{"compound": "CoAl (cobalt aluminide)", "space_group": "R-3m, rhombohedral", "method": "PW91", "remark": "doubtful", "electronic density of states near the Fermi level (within about 0.4 eV) [states/eV per atom]": 0.446}
{"compound": "titanium aluminum nitride (Ti4AlN5)", "space_group": "R-3m, rhombohedral", "system": "O incorporated on the N sublattice (ON) (site 1 of 3), x_O = 20%", "method": "DFT-PBE", "electronic density of states near the Fermi level (within about 0.4 eV) [states/eV per atom]": 0.345}
{"compound": "stishovite (silicon dioxide)", "system": "(1 1 0) surface, film thickness 8.9 Å", "method": "HSE06@PBE", "calculated energy gap [eV]": 5.7, "experiment": "bulk SiO2 (P42/mnm): optical gap = 8.75 eV (single crystal, 290 K, optical absorption threshold)"}
{"compound": "ordered MgCl1.5Br0.5", "space_group": "P3m1, trigonal", "system": "neutral Cl monovacancy (VCl) (site 2 of 3), 24 atoms per supercell", "method": "PBE+D3(BJ)", "average displacement of first-nearest-neighbor atoms away from the defect site [Å]": -0.048, "maximum displacement of a host atom from its unrelaxed position [Å]": 0.051}
{"compound": "Cd3InGaGeO8", "space_group": "Cm", "method": "DFT (LDA)", "remark": "doubtful", "hole conductivity effective mass (directional harmonic mean) [m0]": 0.998}
{"compound": "Cd-Al compound CdAl4", "space_group": "R-3m, rhombohedral", "method": "SevenNet-0 (machine-learned potential)", "formation enthalpy [eV per atom]": 0.1}
{"compound": "Fe-Co-Pt compound FeCo6Pt7", "space_group": "P4/mmm, tetragonal", "method": "DFT-PBE", "electronic density of states near the Fermi level (within about 0.4 eV) [states/eV per atom]": 1.129, "spin polarisation of the electronic states near the Fermi level [%]": -59.79, "largest on-site spin moment [Bohr magnetons]": 2.981}
{"compound": "CuPdSiGe3", "space_group": "R3m, rhombohedral", "method": "PET-OMat-S (machine-learned potential)", "remark": "doubtful: the cell and its end members may not have kept one structure", "mixing enthalpy with respect to R-3m PdCuSi4 and R-3m PdCuGe4 [meV per atom]": 18.78}